Simulation summary

Compound	Symmetry	Case	Theory	Remark	Result	experimental value
AlIn$_{3}$N$_{5}$Y	Imm2	-	SevenNet-l3i5 (machine-learned potential)	-	volume 15.3 Å³ per atom	-
GaMn$_{4}$Si$_{3}$Sr$_{2}$	Amm2	-	PET-OMat-S (machine-learned potential)	-	shear modulus (Hill average) 43.40 GPa; Young's modulus (Hill average) 100.8 GPa; Poisson's ratio (Hill average) 0.161; longitudinal speed of sound in a polycrystal 4.649 km/s; transverse speed of sound in a polycrystal 2.955 km/s; elastic Debye temperature 366.8 K	-
NiTi$_{2}$W$_{3}$	C2	-	EAM (force field)	doubtful; without LO-TO splitting	highest zone-center phonon frequency 309 cm⁻¹	-
FeSbO4	C2	-	HSE06	-	theoretical band gap 4.16 eV	-
MgTe$_{6}$Zn$_{5}$	P3m1	-	MACE-MPA-0 (machine-learned potential)	-	bulk modulus 44 GPa	-
Al$_{6}$SeTe$_{7}$	Pm	at 0.5 GPa	vdW-DF-cx	doubtful: the average over energy may be far from the value at the Fermi level itself, and can even change the other way	density of states within about 0.4 eV of the Fermi level 0.194 states/eV per atom	-
C$_{10}$F$_{22}$	P$\bar{1}$	-	HISS	-	theoretical smallest direct gap 8.585 eV	-
ZrTiGe2Se2	P4mm	-	GGA-PBEsol	-	lowest optical phonon at the zone centre (negative if imaginary) 110.4 cm⁻¹	-
Cu$_{2}$LaO$_{4}$	I4$_{1}$/a	-	GGA-PBEsol	-	density of states within about 0.4 eV of the Fermi level 0.402 states/eV per atom; spin polarisation near the Fermi level 10.06 %; largest spin moment on one atom 0.220 μB	-
Au$_{3}$Ge	Imm2	-	PET-OMat-S (machine-learned potential)	-	formation energy 0.03 eV per atom	-
Al$_{4}$BInP$_{6}$	Cm	-	r2SCAN+rVV10	doubtful: it includes the strain energy of another functional's geometry	formation energy -0.46 eV per atom	-
Si$_{3}$TiZr	Cmmm	-	HSE06	-	theoretical band gap 0.00 eV	-
Cd2Zn4S2TeSe3	Cm	+1% uniaxial strain along [001]	r²SCAN	-	volume 24.6 Å³ per atom	-
Ti4PdCu	I422	-	optB88-vdW	doubtful: it includes the strain energy of another functional's geometry	formation energy -0.16 eV per atom	-
RuRhNi2Cu8	I4/mmm	-	HSE06	doubtful	net magnetic moment 0.33 μB per atom	-
Ag$_{2}$CaGeS$_{4}$	I$\bar{4}$2m	-	vdW-DF3-opt1	-	theoretical band gap 0.00 eV	-
CdCl$_{12}$Cs$_{4}$In$_{2}$	R$\bar{3}$m	-	rSCAN	doubtful: it includes the strain energy of another functional's geometry	formation energy -1.81 eV per atom	-
CrMoNi$_{12}$Pt$_{2}$	Cmmm	+4.5% shear strain between [001] and [010]	PBEsol+DMFT	-	largest lasting moment of a d shell in the paramagnet 2.405 μB; largest instantaneous moment of a d shell 3.034 μB; mass enhancement of the quasiparticles 2.321	-
Al$_{5}$FeHf	P4/mmm	-2.4% biaxial strain in the (110) plane	rMS-RPBEl	-	volume 15.6 Å³ per atom	-
Se$_{4}$Sn$_{5}$	I4/m	-	r²SCAN	-	formation energy -0.17 eV per atom	-
hafnium germanate	Cmmm	-1.2% biaxial strain in the (100) plane	MACE-MPA-0 (machine-learned potential)	-	volume 11.0 Å³ per atom	unstrained HfGeO4 (I41/a): volume = 10.34 Å³/atom (diffraction)
B$_{2}$O$_{6}$PbSn	R$\bar{3}$	-	LAK	-	volume 12.3 Å³ per atom	-
oxygen	C2/m	at 3 GPa	r2SCAN+D3(BJ)	doubtful	mean electron effective mass 1.38 electron masses	-
Br$_{6}$CdCrK	P312	+0.5% biaxial strain in the (0001) plane	SCAN	-	net magnetic moment 0.33 μB per atom	-